Simulation summary

- FeNbS4 in P-6m2: DFT-LDA total magnetic moment per atom 0.21 μB per atom
- ZrMnAuIn in P4mm: PW91 total magnetic moment per atom 0.74 μB per atom
- Co3Ni4Sn4 in P3m1: DFT (PBEsol) total magnetic moment per atom 0.03 μB per atom
- KMnHfF7 in Cmcm: PBE+U total magnetic moment per atom 0.50 μB per atom
- RuFe in Cmmm: LAK total magnetic moment per atom 2.16 μB per atom
- TiVO4 in Cmmm: DFT (PBEsol) total magnetic moment per atom 0.17 μB per atom
- Fe3Co5 in Pmm2: DFT (PBE) total magnetic moment per atom 2.10 μB per atom
- CaZrMn2Co2 in Imm2, -1% biaxial strain in the (001) plane: DFT (PBEsol) total magnetic moment per atom 0.79 μB per atom
- Fe2CoNiB4 in Pm, -1.5% biaxial strain parallel to (100): AM05 total magnetic moment per atom 0.13 μB per atom
- barium ferroniobate in Pmm2: DFT (PBE) total magnetic moment per atom 0.43 μB per atom
- NbV3S8 in C2/m: HSEsol total magnetic moment per atom 0.32 μB per atom
- La2Mn2O3Se2 in I4/mmm, -1% [100] uniaxial strain: DFT-LDA total magnetic moment per atom 0.00 μB per atom
- Li3Co3MnO8 in R-3m: r2SCAN meta-GGA total magnetic moment per atom 0.20 μB per atom
- CoMnP in P-62m, relaxed from P-62m: DFT (PBE) total magnetic moment per atom 0.96 μB per atom; vs lab value: CoMnP (Pnma): saturation moment per atom 1.01 μB (powder, magnetization)
- VMoSe2Te2 in P3m1, on the lattice of TaMoSe2Te2: PBE+D3(BJ) total magnetic moment per atom 0.14 μB per atom
- Fe2PtPd in P4/mmm, AFM, alternating (110) planes: DFT (PBEsol) total magnetic moment per atom 0.00 μB per atom